DFT results

Crystal, Space group, Case, Method, Result, observed
PdNi2Zn, P4/mmm, -, BLYP, heat of formation -0.15 eV/atom, -
triclinic Ga2MnOS3, "P1, no. 1", -, r²SCAN, magnetization M 0.71 μ_B/atom, -
SiSbSe3, R-3, -, rVV10, lattice parameter a 6.831 Å; unit-cell edge length c 20.19 Å; mass density 4.723 g/cm³; mean nearest-neighbour distance 2.452 Å, -
tetragonal C6Nb5Zr, "P4/mmm, no. 123", -, PBEsol, B_0 305 GPa, -
tetragonal Ni2RuW, "P4/mmm, no. 123", -, HISS, N(E) within ~0.2 eV of E_F 0.521 states/eV per atom; Voigt–Reuss–Hill shear modulus 141.7 GPa; VRH-averaged elastic modulus E 369.2 GPa; relative energy E_rel (reference: I-4m2 structure) 26.71 meV per atom; Poisson's ratio (Voigt–Reuss–Hill average) 0.302; v_L (polycrystal) 6.044 km/s, -
orthorhombic Mg3PbSe4, "Pmmm, no. 47", -, HSE06, atomic volume 23.0 Å3/atom, -
W, -, +0.5% uniaxial strain along [111], r²SCAN, ρ_0λ within the basal plane 8.912 10⁻¹⁶ Ω m²; c-axis resistivity scaling figure of merit (ρ_0λ) 9.038 10⁻¹⁶ Ω m²; strain energy 0.288 meV per atom; longitudinal stress in uniaxial tension (+) or compression (−) 1.435 GPa, -
tetragonal AlNiP, "I4/mmm, no. 139", -, PET-OMat-S (machine-learned potential), heat of formation -0.40 eV/atom, -
rhombohedral Al2As5In3, "R3m, no. 160", +4.5% uniaxial strain along [0001], HSE06, calculated minimum vertical band gap 0.593 eV; strain energy 18.01 meV per atom; longitudinal stress in uniaxial tension (+) or compression (−) 4.881 GPa, -
orthorhombic Ge2SiSn5, "Cmm2, no. 35", -1.5% biaxial strain in the (001) plane, SevenNet-0 (machine-learned potential), lowest zone-centre optic mode frequency (negative when imaginary) 31.20 cm-1, -
BaLaCoO4, I4mm, -, PBEsol, atomic volume 13.7 Å3/atom, -
MgAuAs, P63mc, -, PET-MAD-S 1.6 (machine-learned potential), Voigt–Reuss–Hill shear modulus 15.08 GPa; VRH-averaged elastic modulus E 42.46 GPa; C11 111.3 GPa; C12 102.6 GPa; C13 42.52 GPa; C33 107.8 GPa, -
tetragonal Li2MnSe4Sn, "I-4, no. 82", "+3% biaxial strain in the (001) plane, other dimensions held", HSE06, max. Γ phonon freq. (computed cell) 304.2 cm-1; maximum local spin moment 4.570 μ_B; strain energy 9.087 meV per atom; avg. in-plane stress (+ = tension) 1.766 GPa, -
rhombohedral MgN2Zr, "R-3m, no. 166", "+2% biaxial strain in the (0001) plane, other dimensions held", MACE-MPA-0+D3(BJ) (machine-learned potential), strain energy 13.64 meV per atom; avg. in-plane stress (+ = tension) 9.294 GPa, -
Ti2S, P63/mmc, -, r²SCAN, atomic volume 16.1 Å3/atom, Ti2S (Pnnm): volume 14.72 Å³/atom (diffraction)
Rb2CuAuC4, Pmmm, at 0.5 GPa, PBEsol, atomic volume 24.5 Å3/atom, -
trigonal AsGaInP, "P3m1, no. 156", -, r²SCAN, heat of formation -0.41 eV/atom, -
orthorhombic CHf3N3Ti, "Pmmm, no. 47", -, r²SCAN, heat of formation -1.80 eV/atom, -
NbWGeC3, P3m1, -, PET-MAD-S 1.6 (machine-learned potential), Voigt–Reuss–Hill shear modulus 73.29 GPa; VRH-averaged elastic modulus E 194.9 GPa; C11 289.5 GPa; C12 108.4 GPa; C13 142.0 GPa; C33 379.3 GPa, -
InAlPAs, Pmm2, -, r²SCAN, heat of formation -0.52 eV/atom, -
LaPtP, P63/mmc, on the lattice of LaPtAs, r2SCAN+SOC, N(E) within ~0.2 eV of E_F 0.254 states/eV per atom, -
ZrNi6Al, P4/mmm, -, r²SCAN, heat of formation -0.42 eV/atom, -
rhombohedral N4Sn2Zr, "R3m, no. 160", -, PET-OMAD-S+D3(BJ) (machine-learned potential), atomic volume 13.1 Å3/atom, -
cubic CuPd2Zn, "Fm-3m, no. 225", -, AM05, heat of formation -0.40 eV/atom, -
rhombohedral BaSnZn2, "R-3m, no. 166", -, r2SCAN+SOC, calculated E_gap 0.00 eV, -
cubic MgOSe, "P2_13, no. 198", -, PET-OMAD-S (machine-learned potential), Voigt–Reuss–Hill shear modulus 35.85 GPa; VRH-averaged elastic modulus E 93.72 GPa; max. Γ phonon freq. (computed cell) 540.4 cm-1; ΔE_mix vs. Pa-3 MgO2 and Pa-3 MgSe2 -3.985 meV per atom; Poisson's ratio (Voigt–Reuss–Hill average) 0.307; v_L (polycrystal) 5.358 km/s, -
CoGa2Se4, I-42m, -, HSE06, maximum local spin moment 2.587 μ_B, -
monoclinic O2Si, "C2, no. 5", -1.5% uniaxial strain along [100], r²SCAN, lattice parameter a 7.488 Å; unit-cell parameter b 12.03 Å; unit-cell edge length c 4.915 Å; mass density 1.964 g/cm³; mean nearest-neighbour distance 1.611 Å; shortest bond length from O to its first coordination sphere 1.600 Å, "unstrained O2Si (α tridymite, C2/c): density 2270 kg/m³, or 2.27 g/cm³"
monoclinic ILaN2Th, "P2_1/m, no. 11", at 3 GPa, optB88-vdW, calculated E_gap 2.04 eV, -
ScZr5, P-62m, -, PET-OMAD-S (machine-learned potential), lowest zone-centre optic mode frequency (negative when imaginary) 88.28 cm-1, -
orthorhombic Hg5SSe3Te, "Imm2, no. 44", -, r²SCAN, atomic volume 30.0 Å3/atom, -
ScWO4, Cmmm, -, LDA, N(E) within ~0.2 eV of E_F 0.387 states/eV per atom, -